According to r2SCAN+SOC, ZrCuAl(11-20) (P-6m2, hexagonal) (t_film = 8.4 Å) has a workfunction of 4.27 eV. According to DFT-LDA, CaMgF4(001) (C2/c, monoclinic) (t_film = 7.8 Å) has an ionisation energy of 7.89 eV. According to DFT (PBEsol), BaCaPt(100) (P4/nmm, tetragonal) (t_film = 11.8 Å) has a workfunction of 2.62 eV. According to DFT (r2SCAN), As_Ge in Cu5Ge (R32, rhombohedral) (sublattice concentration 1/4) has an electronic density of states near the Fermi level (within about 0.4 eV) of 0.284 states/eV per atom. According to DFT-LDA, NbSiSb(100) (P4/nmm, tetragonal) (t_film = 3.6 Å) has a workfunction of 4.57 eV. At the DFT (r2SCAN) level, LaPtPdGa2 (P4/nmm, tetragonal) shows a cell volume per atom of 19.6 Å^3/atom. At the DFT (r2SCAN) level, Mg4La2PtAg(110) (Amm2, orthorhombic) (t_film = 9.7 Å) shows a specific surface energy of 1.16 J/m2. At the rev-vdW-DF2 level, neutral V_Sr in ordered Sr0.5Ca1.5Zn (P4mm, tetragonal) (24-atom supercell, elemental reference states) (remark: doubtful: it includes the strain energy of another functional's geometry) shows a defect formation energy of 1.55 eV. According to DFT (r2SCAN), tantalum diarsenide (TaAs2) (C2/m, monoclinic) has a cell parameter a of 9.364 Å, a unit-cell parameter b of 3.417 Å, a lattice constant c of 7.799 Å and an interaxial angle β in the conventional cell of 119.8 degrees. Measurements on TaAs2 (C2/m) find a = 9.329, b = 3.385, c = 7.753 Å (powder XRD, on the paper's own axes). At the DFT (r2SCAN) level, neutral V_Zr in cadmium hexafluorozirconate (CdZrF6) (Fm-3m, cubic) (32-atom supercell, elemental reference states) shows a defect formation energy of 24.80 eV. At the hybrid DFT (HSE06) level, Sc_Nb in Ba3SrNb2O9 (P-3m1, trigonal) (sublattice concentration 1/4) shows an energy of substitution of 3.80 eV. According to sX-LDA, Bi_Mg (site 1 of 3) in Mg3CdZn2S6 (Cm, monoclinic) (sublattice concentration 1/9) has a calculated largest energy gap near the Fermi level of 1.292 eV, a calculated energy gap between occupied and unoccupied states of 0.913 eV, a net spin magnetization integrated over the cell of 1 Bohr magnetons and a maximum atom-resolved spin moment of 0.388 Bohr magnetons. According to rVV10, TaS5 (P21/m, monoclinic) has a cell volume per atom of 22.0 Å^3/atom. At the r2SCAN+SOC level, the (100) surface of BaRhIrSn2 (I-4m2) (8.9 Å film) shows an electronic density of states near the Fermi level (within about 0.2 eV) of 0.480 states/eV per atom. According to MACE-MPA-0 (machine-learned potential), Sc4SiGeO10 (I-4m2) has a G_VRH of 78.35 GPa, an E_VRH of 200.8 GPa, a maximum zone-centre vibrational frequency of the computational cell of 849.8 cm-1, an enthalpy of mixing ΔH_mix from the I41/amd end members Sc2SiO5 and Sc2GeO5 of 0.049 meV per atom, a Poisson's ratio (Hill) of 0.281 and a polycrystalline longitudinal sound velocity of 8.597 km s⁻¹. At the r2SCAN+SOC level, Se_Te in MgPd7As2Te2 (I4/mmm, tetragonal) (sublattice concentration 1/4) (remark: doubtful: it includes the strain energy of another functional's geometry) shows an energy of substitution of 0.22 eV.